Formula  Symmetry  measured  Theory  Result
ErBiW2O9  Pnma  volume 13.79 Å³/atom (293 K, diffraction)  BEEF-vdW  V/N 14.2 Å^3/atom
Sr2(VO)3(SeO3)5  #62  -  r2SCAN0  heat of formation -1.91 eV per atom